DFT results

1. Sc9Ni3PtAu5 in Cm, far pair: HSEsol (remark: doubtful: it includes the strain energy of another functional's geometry) pair association energy (negative favors association) -0.144 eV
2. orthorhombic W-Pd-Au compound WPd<sub>4</sub>Au in Pmmm, No. 47: r2SCAN+rVV10 density of electronic states g(E) within roughly 0.4 eV on either side of the Fermi level 0.541 states/eV per atom
3. SrMg2Rh2 in I4/mmm, Al substituting for Mg, 1 in 10: r2SCAN+rVV10 density of electronic states g(E) within roughly 0.4 eV on either side of the Fermi level 0.377 states/eV per atom
4. hexagonal Ca<sub>5</sub>P<sub>3</sub>H in P6<sub>3</sub>/mcm, No. 193, neutral missing H atom (v<sub>H</sub>), 36-atom simulation cell, with respect to the elemental phases: r2SCAN+D3(BJ) E<sub>form</sub> 1.3 eV
5. Ru2GeSi in P21, (100) surface, 9.5 Å film: optB88-vdW computed band-gap energy 0.0 eV; vs experimental value: bulk RuSi0.5Ge0.5 (alloy, P213): band gap = 0.2 eV (electrical transport)
6. (11-20)-oriented rhombohedral Sr-Pt-Al compound SrPtAl<sub>2</sub> surface in R-3m, No. 166, film 8.6 angstroms in thickness: HSE06 computed band-gap energy 0.0 eV
7. HfSn2S6 in P-31m, sheet, 2 layers: LDA CBM depth below vacuum 6.1 eV
8. cubic hafnium ruthenium boride (Hf<sub>2</sub>Ru<sub>6</sub>B) in Fm-3m, No. 225, Ga substitutional on B (Ga<sub>B</sub>), 1 in every 4 substituted: optB86b-vdW density of electronic states g(E) within roughly 0.4 eV on either side of the Fermi level 1.086 states/eV per atom
9. hexagonal barium gallium germanide (Ba<sub>4</sub>GaGe<sub>7</sub>) in P-6m2, No. 187: WC ΔH<sub>f</sub> -0.5 eV per atom
10. hexagonal Sc-Pd-Ga compound Sc<sub>3</sub>PdGa<sub>5</sub> in P-62m, No. 189, Pb substitutional on Ga (Pb<sub>Ga</sub>) (12-fold site), doped with 6.67% lead: PBEsol density of electronic states g(E) within roughly 0.4 eV on either side of the Fermi level 0.334 states/eV per atom
11. rock salt InTe, I substitutional on Te (I<sub>Te</sub>), 1 in every 16 substituted: r2SCAN+D4 density of electronic states g(E) within roughly 0.4 eV on either side of the Fermi level 0.450 states/eV per atom
12. L10 NiFe, Ga substitutional on Fe (Ga<sub>Fe</sub>), 1 in every 16 substituted: r2SCAN (remark: doubtful: it includes the strain energy of another functional's geometry) substitution energy E<sub>sub</sub> -0.5 eV
13. CdZn7S8 in Pm, P substituting for S (site 6 of 8), 1 in 16: r2SCAN+D4 substitution energy E<sub>sub</sub> 2.6 eV
14. (110)-oriented tetragonal Hf-Zr-In compound HfZr<sub>5</sub>In<sub>4</sub> surface in P4/mmm, No. 123, film 8.8 angstroms in thickness: PET-OMat-S (machine-learned potential) surface energy per unit area 1.3 J m-2
15. (11-20)-oriented rhombohedral Cd<sub>4</sub>ZnSSe<sub>4</sub> surface in R3m, No. 160, film 8.4 angstroms in thickness: HSE06 ionization potential 6.3 eV
16. monoclinic Ca-Zn-In compound Ca<sub>3</sub>Zn<sub>8</sub>In<sub>3</sub> in C2/m, No. 12: r2SCAN+SOC density of electronic states g(E) within roughly 0.4 eV on either side of the Fermi level 0.352 states/eV per atom